Calculated properties

Calculations on Cd5Se4S (space group P3m1) with HSE06 yield a theoretical Eg (direct) of 1.54 eV and a theoretical fundamental gap including spin–orbit effects of 1.41 eV.
With r2SCAN, we obtain for tetragonal CdIn₂Se₄ (cadmium indium selenide) (space group I4̄2m) a theoretical density of 5.35 g/cc, an energy above the convex hull of competing phases of -24 meV per atom and a cohesive energy of 3.02 eV atom⁻¹. In the lab, CdIn2Se4 (P-42m) shows a density of 5.54 g/cm³ (direct experimental density, not x-ray).
With r2SCAN, we obtain for monoclinic Co6 Fe1 (space group C2/m) a largest atom-resolved magnetic moment of 2.96 μB, a magnetisation μ0M of 2.16 T, a magnitude of the spin polarization at the Fermi level of 69 % and an energy advantage of parallel spin alignment over the best alternative arrangement of 174 meV per magnetic atom.
With r2SCAN+rVV10, we obtain for H in an interstitial position in tetragonal Cu3 Sb1 Te4 (space group I4̄2m) a binding energy for single-H insertion of -0.93 eV, a partial atomic volume of a single added H atom of 0.2 Å³ and a difference in total cell magnetic moment (with minus without one interstitial H atom) of 0.00 μB.
With r2SCAN, we obtain for the (112) face of triclinic As2 Cu1 Pb1 S5 Tl1 (space group P1̄) a surface formation energy of 0.22 J m⁻².
With evGW0 from r2SCAN, we obtain for chalcopyrite magnesium silicon diphosphide a smallest direct gap from eigenvalue self-consistent GW0 of 2.43 eV. In the lab, it shows a band gap of 2.34 eV (chalcopyrite, UV-vis-NIR transmittance).
Calculations on stannite CZGeSe with HSE06 yield a volume of 22.1 Å^3/atom. When it is measured, the volume is 21.73 Å³/atom (diffraction).
Calculations on monoclinic cerium orthotantalate with r2SCAN yield a bulk modulus of 144 GPa.
Calculations on hexagonal Cd7 Ga1 (space group P6̄m2) with r2SCAN yield a modulus of elasticity in shear of 14 GPa and an elastic modulus of 39 GPa.
Calculations on 8H-zinc monosulfide (space group P6₃mc) with r2SCAN+rVV10 yield a formation enthalpy of -0.97 eV atom⁻¹. When ZnS (F-43m) is measured, the formation enthalpy is -205.98 kJ/mol (298 K, more stable of two crystalline forms).
Calculations on rhombohedral Cu1 Pd23 Sb12 Te12 (space group R3) with r2SCAN yield a modulus of elasticity in shear of 27 GPa and an elastic modulus of 75 GPa.
With r2SCAN, we obtain for the (012) surface of Ni2InGe (space group P21/m) (no spin) an electron work function of 4.31 eV.
With the study of a defect (r2SCAN+rVV10, against HSE06's band edges), we obtain for a missing Ag atom in tetragonal Ag3 Ga2 In1 Se6 (space group I4̄) a formation energy of the defect with the Fermi level at mid-gap, under growth conditions that favour it of 0.10 eV.
With r2SCAN+rVV10, we obtain for the (001) face of tetragonal Ga2 Hg5 Se8 (space group I4̄m2) an IP of 5.61 eV.
With DD-r2SCANH with spin-orbit coupling, we obtain for rhombohedral As1 In1 Te1 Zn1 (space group R3m) a theoretical band-gap energy of 0.83 eV.
Calculations on Ba24GaV7O40 (space group I-4m2) with r2SCAN+U yield a formation enthalpy of -2.93 eV atom⁻¹.
With r2SCAN+rVV10, we obtain for tetragonal Ge1 In1 Li1 Se4 (space group I4̄) (no spin) a volume of 25.6 Å^3/atom.
Calculations on BaMg12 (space group I4/mmm) with PBEsol yield a modulus of elasticity in shear of 23 GPa and an elastic modulus of 57 GPa.
With r2SCAN+rVV10, we obtain for a neutral missing S atom in monoclinic Bi3 S6 Sb1 (space group P2₁/m) (S-rich) a ΔEf of 1.47 eV.
Calculations on rhombohedral K1 Sm1 Te2 (space group R3̄m) with r2SCAN+rVV10 yield a volume of 36.0 Å^3/atom.
Calculations on monoclinic Ag2 Ge1 S3 Te1 Zn1 (space group Cm) with G0W0 with spin-orbit coupling yield a theoretical band-gap energy of 1.22 eV.
Calculations on Cl in an interstitial position in tetragonal Ag1 In8 La2 (space group P4/mmm) with r2SCAN yield a difference in total cell magnetic moment (with minus without one interstitial Cl atom) of 0.00 μB.
Calculations on La2Mn2Si2N (space group C2/m) with r2SCAN yield a modulus of elasticity in shear of 61 GPa and an elastic modulus of 148 GPa.
Calculations on tetragonal Ag2 Cd1 Si1 Te4 (space group I4̄2m) (no spin) with r2SCAN+rVV10 yield a theoretical density of 5.80 g/cc and a cohesive energy of 2.97 eV atom⁻¹.